Computed values

Formula & Space group & Case & Functional & Remark & Result & lab value \\
\hline
Mg4SSe3 & P-6m2 & (11-20) surface, 11.1 Å film & LDA & - & electron affinity (EA) 3.5 eV & - \\
Bi$_{3}$Se$_{4}$ (bismuth selenide) & - & 2D form & PBE & - & DOS within ~0.4 eV of E$_{F}$ 0.328 states/eV per atom & - \\
trigonal ordered AlP$_{0.5}$As$_{0.5}$ & #156 & (11$\bar{2}$0) surface, film thickness 11.8 Å & PET-MAD-S 1.6 (machine-learned potential) & - & γ$_{surf}$ 0.8 J m⁻² & - \\
trigonal WSeTe & #164 & 2D form, 1 ML & PBE+rVV10L & doubtful & electron affinity (EA) 3.9 eV & - \\
orthorhombic NbPdSi (niobium palladium silicide) & #62 & (001) surface, film thickness 15.0 Å & PBE & - & vacuum work function 4.2 eV & - \\
MoCo3 & Pm-3m & (111) surface, 4.1 Å film & r2SCAN & doubtful & vacuum work function 5.0 eV & - \\
monoclinic intermetallic CoAl$_{5}$ & #10 & (001) surface, film thickness 13.0 Å & r2SCAN & - & DOS within ~0.2 eV of E$_{F}$ 0.503 states/eV per atom & - \\
tetragonal VTaC$_{2}$ (vanadium tantalum carbide) & #123 & - & PBE & - & DOS within ~0.2 eV of E$_{F}$ 0.508 states/eV per atom; average v$_{F}$ 5.149 10⁵ m/s; Voigt–Reuss–Hill shear modulus 215.0 GPa; modulus of elasticity (Hill average) 523.2 GPa; elastic tensor component C$_{11}$ 588.9 GPa; elastic tensor component C$_{12}$ 219.6 GPa & - \\
monoclinic intermetallic ZrWAl$_{6}$ & #12 & neutral Zr antisite on the Al site (Zr$_{Al}$) (next to 8 Al, 3 W and 1 Zr), biaxial ε$_{∥}$ = +1% on (001) ≡ {101}_tet, 24 atoms/cell & PBE & - & DOS within ~0.4 eV of E$_{F}$ 0.363 states/eV per atom & - \\
orthorhombic intermetallic Mo$_{2}$WSn$_{6}$ & #21 & - & mBJ & - & m$_{h}$* (harmonic average over directions) 0.669 m₀ & - \\
rhombohedral intermetallic NiMn & #166 & (10$\bar{1}$0) surface, film thickness 6.3 Å & PBEsol & doubtful & DOS within ~0.2 eV of E$_{F}$ 1.739 states/eV per atom & - \\
tetragonal intermetallic TaRe$_{2}$ & #139 & (110) surface, film thickness 6.7 Å & PBE & doubtful: it includes the strain energy of another functional's geometry & γ$_{surf}$ 2.8 J m⁻² & - \\
orthorhombic GaAl$_{2}$As$_{3}$ (gallium aluminum arsenide) & #71 & - & PBE & doubtful: it includes the strain energy of another functional's geometry & ΔE$_{f}$ -0.1 eV atom⁻¹ & - \\
rhombohedral ordered Hg$_{0.5}$Zn$_{0.5}$S$_{0.5}$Se$_{0.5}$ & #160 & Cl replacing Se (Cl$_{Se}$), doped with 25% chlorine & PBE & doubtful & lattice constant c 20.73 Å; ⟨d⟩ from the doped site to its 4 NNs 2.816 Å; volume change per atom 3.913 % & - \\
hexagonal Sn & #194 & (0001) surface, 15.3 Å film with H-terminated surfaces & RPBE & - & vacuum work function 4.3 eV & - \\
hexagonal WN (tungsten nitride) & #186 & (10$\bar{1}$0) surface, film thickness 7.5 Å & r2SCAN & - & DOS within ~0.4 eV of E$_{F}$ 0.517 states/eV per atom & - \\
IrCoGeSi & P21 & (001) surface, 14.1 Å film & optB86b-vdW & - & DOS within ~0.2 eV of E$_{F}$ 0.649 states/eV per atom & - \\
orthorhombic intermetallic Ni$_{2}$CuSn & #40 & - & PBE & - & DOS within ~0.2 eV of E$_{F}$ 0.643 states/eV per atom & - \\
diamond cubic Si & Fd-3m & Al substituting for Si, 1 in 32 & SevenNet-l3i5 (machine-learned potential) & - & energy of substitution 0.2 eV & - \\
ilmenite-type MgSnO3 & R-3 & (11-20) surface, 10.7 Å film & rigid-ion Morse (force field) & - & γ$_{surf}$ 1.9 J m⁻² & - \\
3R-MoS$_{2}$ & - & - & non-SCC DFTB+LJ (tight binding) & - & m$_{h}$* (harmonic average over directions) 0.688 m₀ & MoS2 (2H, P63/mmc): hole mass = 0.8 m_e (in the basal plane, 20 K, ARPES) \\
monoclinic ordered Hf$_{0.5}$Ti$_{0.5}$Se$_{2}$ & #12 & 2D form, 2 ML & PBE+D3(BJ) & - & average nearest-neighbour interatomic distance 2.583 Å; out-of-plane distance between the outermost atoms 9.227 Å; average layer-to-layer distance 6.020 Å & - \\
B2 ScAl & - & W replacing Sc (W$_{Sc}$), sublattice concentration 1/16 & PBEsol & - & DOS within ~0.4 eV of E$_{F}$ 0.673 states/eV per atom & - \\
orthorhombic ordered Ta$_{0.5}$Nb$_{0.5}$N & #44 & Zr replacing Ta (Zr$_{Ta}$), sublattice concentration 1/9 & PBEsol & doubtful: it includes the strain energy of another functional's geometry & energy of substitution -0.2 eV & - \\
InGaSe2 & - & sheet & r2SCAN & doubtful & electron affinity (EA) 3.5 eV & - \\
trigonal Cd$_{3}$SeTe$_{2}$ & #156 & Cl replacing Se (Cl$_{Se}$) (site 1 of 2), sublattice concentration 1/6 & PBE & doubtful: the moment doesn't fit the electron count, so bands are partly filled on this k-mesh & total magnetic moment per cell 0.551 μ_B; largest local spin magnetic moment μ$_{spin}$ 0.099 μ_B & - \\
trigonal ordered CuIn$_{0.5}$Al$_{0.5}$O$_{2}$ & #164 & - & PBEsol & - & bulk modulus B$_{0}$ 152 GPa & - \\
niningerite (MgS) & - & - & PBEsol+D3(BJ) & - & calculated band gap 2.7 eV & - \\
L12 NbRu$_{3}$ & - & (111) surface, film thickness 6.7 Å & PBEsol & doubtful: it includes the strain energy of another functional's geometry & γ$_{surf}$ 2.7 J m⁻² & - \\
CrB (chromium boride) & - & slab cut parallel to the (001) plane, thickness ≈ 9 Å, W substituted for the outermost Cr & optB86b-vdW & - & DOS within ~0.2 eV of E$_{F}$ 0.764 states/eV per atom & - \\
D019 Zr$_{3}$Al & - & (0001) surface, film thickness 7.5 Å & EAM (force field) & - & γ$_{surf}$ 1.2 J m⁻² & - \\
hexagonal intermetallic Na$_{2}$LiSn & #194 & - & LDA & without LO-TO splitting & maximum zone-center phonon frequency (no LO-TO splitting) 315 cm⁻¹ & - \\